Within DFT-r2SCAN, tetragonal titanium iron silicide TiFe4Si3 (P4/mmm) is found to have an average volume per atom of 10.7 Å³/atom.
KRuO3 (R-3) was studied in DFT-r2SCAN, where its average volume per atom equals 14.5 Å³/atom.
V3Ga (Fm-3m) was studied in DFT-r2SCAN, where its average volume per atom equals 13.9 Å³/atom.
Tl3VO4 (I-42m) was studied in DFT-r2SCAN, where its average volume per atom equals 19.5 Å³/atom.
LiBaI2Br (Cmcm) was studied in DFT-r2SCAN, where its average volume per atom equals 36.8 Å³/atom.
tetragonal Hf3Ir2Pt13Sn2 intermetallic (P4/mmm) was studied in DFT-PBE, where its average volume per atom equals 16.4 Å³/atom.
monoclinic NaLi2BeAlS4 (C2/m) was studied in r2SCANh, where its average volume per atom equals 19.0 Å³/atom.
Within r2SCAN+D4, sulvanite-type Cu3TaSe4 is found to have an average volume per atom of 22.3 Å³/atom.
orthorhombic rubidium chromium fluoride RbCr2F7 (Pmc2_1) was studied in r2SCAN+U, where its average volume per atom equals 13.8 Å³/atom.
tetragonal Tb3Os intermetallic (I-42m) (NSP calculation) was studied in DFT-r2SCAN, where its average volume per atom equals 25.9 Å³/atom.
triclinic Bi8B27O36F9 (P1) (NSP calculation) was studied in r2SCAN+rVV10, where its average volume per atom equals 13.3 Å³/atom.
monoclinic lithium cadmium iridium oxide Li4CdIrO6 (C2) was studied in DFT-r2SCAN, where its average volume per atom equals 10.0 Å³/atom.
rhombohedral Ca3Mg2 intermetallic (R-3m) was studied in r2SCAN+rVV10, where its average volume per atom equals 33.5 Å³/atom.
Within r2SCAN+rVV10, AlF3 (Pm-3m) is found to have an average volume per atom of 11.6 Å³/atom. Experiment gives AlF3 (R-3c) a volume of 10.92 Å³/atom (diffraction).
orthorhombic rubidium chromium telluride Rb2CrTe2 (Ibam) was studied in DFT-r2SCAN, where its average volume per atom equals 40.0 Å³/atom.
Within DFT-r2SCAN, tetragonal cesium calcium copper carbide CsCaCuC4 (I-4m2) is found to have an average volume per atom of 24.7 Å³/atom.
Rb2PdH6 (Fm-3m) was studied in r2SCAN+rVV10, where its average volume per atom equals 16.7 Å³/atom.
Within DFT-r2SCAN, tetragonal CoOsSbO6 (P4_2nm) is found to have an average volume per atom of 10.9 Å³/atom.
orthorhombic Hf2Sn2Se5S (Pmn2_1) was studied in DFT-r2SCAN, where its average volume per atom equals 27.7 Å³/atom.
Within r2SCAN+rVV10, trigonal cesium lanthanum cobalt sulfide Cs2La2CoS5 (P3m1) is found to have an average volume per atom of 29.2 Å³/atom.
Within r2SCAN+rVV10, monoclinic CsPO3 (P2_1/c) is found to have an average volume per atom of 18.1 Å³/atom.
Within DFT-r2SCAN, Zr4Au3Al9 (R32) is found to have an average volume per atom of 17.3 Å³/atom.
Within DFT-r2SCAN, orthorhombic MnCoPt intermetallic (Imm2) is found to have an average volume per atom of 13.7 Å³/atom.
Within r2SCAN+rVV10, cubic Li2PtAl intermetallic (F-43m) is found to have an average volume per atom of 13.5 Å³/atom. As measured, it has a volume of 13.47 Å³/atom (diffraction).
Within DFT-r2SCAN, orthorhombic VRu2Rh intermetallic (Cmcm) is found to have an average volume per atom of 13.5 Å³/atom.
Na2FeH5 (Cm) was studied in DFT-r2SCAN, where its average volume per atom equals 10.0 Å³/atom.
trigonal K3Au(CN)2 (P-3m1) was studied in DFT-r2SCAN, where its average volume per atom equals 26.5 Å³/atom.
Within DFT-PBE, cubic strontium tin nitride Sr3SnN (Pm-3m) is found to have an average volume per atom of 29.1 Å³/atom.
Within DFT-PBE, tetragonal Li3FeO4(O2) (P-4c2) is found to have an average volume per atom of 12.4 Å³/atom.
Within DFT-r2SCAN, cubic sodium nitride Na3N (Fm-3m) is found to have an average volume per atom of 14.2 Å³/atom. In experiments on Na3N (Pm-3m), the volume is 26.37 Å³/atom (293 K, diffraction).
orthorhombic Cs2RuAsH6 (Imm2) was studied in DFT-r2SCAN, where its average volume per atom equals 17.8 Å³/atom.
trigonal MgSb2O6 (P-31m) was studied in r2SCAN+rVV10, where its average volume per atom equals 12.7 Å³/atom. When MgSb2O6 (P42/mnm) is measured, the volume is 10.97 Å³/atom (diffraction).